{"formula": "monoclinic Sn2Ge2STe3", "sg": "Cm, monoclinic", "case": "-2% biaxial strain in the (010) plane", "xc": "GGA-PBE", "unit-cell edge length a [angstrom]": 7.541, "b [angstrom]": 4.320, "c lattice constant [angstrom]": 14.00, "crystallographic density Dx [g/cm³]": 5.934, "nearest-neighbor distance averaged over all atoms [angstrom]": 2.817, "smallest first-neighbour distance of tin [angstrom]": 2.744}
{"formula": "monoclinic ordered Ti0.5Zr0.5Te2", "sg": "P2/m, monoclinic", "case": "+1.2% uniaxial strain along [010]", "xc": "rev-vdW-DF2", "unit-cell edge length a [angstrom]": 6.554, "b [angstrom]": 3.884, "c lattice constant [angstrom]": 6.673, "crystallographic density Dx [g/cm³]": 6.350, "nearest-neighbor distance averaged over all atoms [angstrom]": 2.812, "smallest first-neighbour distance of titanium [angstrom]": 2.797, "experiment": "Ti0.5Zr0.5Te2 (P2/m): c = 6.55 Å (X-ray diffraction, on the paper's own axes)"}
{"formula": "beta-yttrium disilicate", "case": "+3% uniaxial strain along [001]", "xc": "r²SCAN", "unit-cell edge length a [angstrom]": 6.836, "b [angstrom]": 8.880, "c lattice constant [angstrom]": 4.877, "crystallographic density Dx [g/cm³]": 3.966, "nearest-neighbor distance averaged over all atoms [angstrom]": 1.744, "smallest first-neighbour distance of oxygen [angstrom]": 1.628, "experiment": "Y2Si2O7 (C2/m): a = 6.9, b = 8.98, c = 4.72 Å (on the paper's own axes); unstrained Y2Si2O7 (β, C2/m): density 4.02 g/cm³ (theoretical (X-ray) density)"}
{"formula": "Ag4TeO5", "sg": "P-1", "xc": "GGA-PBEsol", "unit-cell edge length a [angstrom]": 6.020, "b [angstrom]": 6.247, "c lattice constant [angstrom]": 8.438, "crystallographic density Dx [g/cm³]": 7.668, "nearest-neighbor distance averaged over all atoms [angstrom]": 2.058, "smallest first-neighbour distance of silver [angstrom]": 2.076}